Simulation summary

compound	space group	system	observed	functional	cell volume per atom [A^3/atom]
GeSn8C	Cm	-	-	GAM	32.6
Zn2Au3Nb	P4/mmm	-	-	LDA	15.3
Al6NbTi	Cmme	at 8 GPa	-	r2SCAN-L	14.7
Mg2C	Fm-3m	-1% uniaxial strain along [111]	-	vdW-DF-cx	13.9
Al7NP6	R3m	-	-	PBEsol	19.0
CdBa2Se2F2	P-4m2	-	-	HSE06	25.2
W3TaSe8	P-6m2	-1.6% biaxial strain in the (0001) plane	-	r2SCAN+rVV10	20.6
HgBiAsSe	R3m	-	-	PBEsol	32.1
CsCl-type GaRh	-	-	volume 13.55 Å³/atom (diffraction)	rSCAN	13.6
CoHgS2	R-3m	-	-	PBEsol	17.7
Sc4FePd	P4/mmm	-	-	BEEF-vdW	19.8
Cu5NiCoRu3	P4mm	at 8 GPa	-	MACE-MPA-0 (machine-learned potential)	12.0
HNiS2	Pmn2_1	-	-	rev-vdW-DF2	14.4
Sn3Zr2Se10	C2/m	-0.8% uniaxial strain along [010]	-	rev-vdW-DF2	26.0
TiAu2F6	P-31m	-	-	PET-MAD-S 1.6+D3(BJ) (machine-learned potential)	13.4
C9H6FeO8	P-1	-	volume 11.81 Å³/atom (100 K, diffraction)	r2SCAN+D3(BJ)	11.5